Simulation summary

* Mn3Pt12Sn [P4/mmm], neutral vacant platinum site (site 3 of 5), periodic cell with 32 atoms: PBEsol DOS within ~0.4 eV of EF 0.788 states/eV per atom, spin polarization near the Fermi level 31.88 %, total spin magnetic moment of the cell 24.8 μ_B, largest local spin magnetic moment μ_spin 3.813 μ_B
* SnZnGe2O6 [R3], neutral vacant tin site, supercell size: 40 atoms, reference: pure elements: PBEsol (remark: doubtful: a reported test of magnetic order or of stability may not show what is said of it) formation energy E_f -1.95 eV
* Cs2LuAgF6 (110) surface [Fm-3m], 9.7 Å slab: r2SCAN conduction band minimum below the vacuum level 3.09 eV
* Sc2Pd2Ag [P4/mbm], neutral vacant scandium site, periodic cell with 30 atoms: r2SCAN average nearest-neighbor outward relaxation at the defect site -0.217 angstrom, largest displacement magnitude among host-lattice atoms 0.295 angstrom
* PdAu3In3Sn3 [P3m1]: PET-OMat-S (machine-learned potential) lowest optical-branch frequency at the BZ center (negative for an imaginary mode) 29.31 cm⁻¹
* TaRuPt2 [P4/mmm], Mo substituting for Ta, 1 in 8: r2SCAN substitution energy 2.03 eV
* Ag2MnGeS4 [I-4], neutral copper in an interstitial position, periodic cell with 32 atoms: r2SCAN largest displacement magnitude among host-lattice atoms 0.266 angstrom
* Cs5H4Br [C2/m], neutral vacant hydrogen site (site 2 of 2), periodic cell with 30 atoms: PBEsol total spin magnetic moment of the cell 1 μ_B, largest local spin magnetic moment μ_spin 0.025 μ_B
* zinc-blende indium antimonide, bismuth-for-antimony substitution, 1 of 16 replaced: vdW-DF3-opt1 substitution energy 0.29 eV
* gamma-nickel orthosilicate: PBEsol+U largest local spin magnetic moment μ_spin 1.793 μ_B [observed: Ni2SiO4 (Pnma): ordered moment 2.03 μB (for Ni, 2 K, neutron powder diffraction)]
* VGe2O6 [C2/c]: HSE12s net magnetic moment μ 0.11 μ_B/atom
* Ni2AuInSb [P3m1]: BEEF-vdW DOS within ~0.4 eV of EF 0.475 states/eV per atom
* Pt9InSn2 [P4/mmm]: HSE06 DOS within ~0.4 eV of EF 0.373 states/eV per atom
* Ru3CuAl8 [Immm], (010) surface, 12.5 Å film: r2SCAN mean distance to the closest neighbouring atom 2.548 angstrom, slab thickness between the outermost nuclei 10.99 angstrom, minimum atomic pair distance r_min 2.489 angstrom
* Pd2CuAl3 [P-3m1]: PET-OMat-S (machine-learned potential) heat of formation -0.66 eV per atom
* TiNbC (11-20) surface [R3m], 6.2 Å slab: AM05 (remark: doubtful: it includes the strain energy of another functional's geometry) surface formation energy 3.33 J m⁻²